Computed values

Q: What does PBEsol give for TiTa$_{3}$Nb$_{2}$N$_{6}$ [Pm]?
A: The a is 2.949 Å, the lattice parameter b is 5.463 Å and the lattice parameter c is 7.791 Å.

Q: What does PBE+D3(BJ) give for PdBr$_{2}$ (palladium bromide) [C2/c]?
A: The a is 12.68 Å, the lattice parameter b is 3.941 Å, the lattice parameter c is 6.563 Å and the interaxial angle β in the conventional cell is 101.5 degrees.
When PdBr2 (C2/c) is measured, b = 3.96 Å (X-ray diffraction, on the paper's own axes).

Task: estimate the r2SCAN result for TaMoC$_{2}$ [P$\bar{6}$m2].
Answer: a 2.977 Å and lattice parameter c 5.697 Å

Q: What does PBE+D3(BJ) give for TlGa$_{3}$Ge$_{4}$Te$_{4}$ [P1]?
A: The a is 4.122 Å, the lattice parameter b is 7.153 Å and the lattice parameter c is 11.87 Å.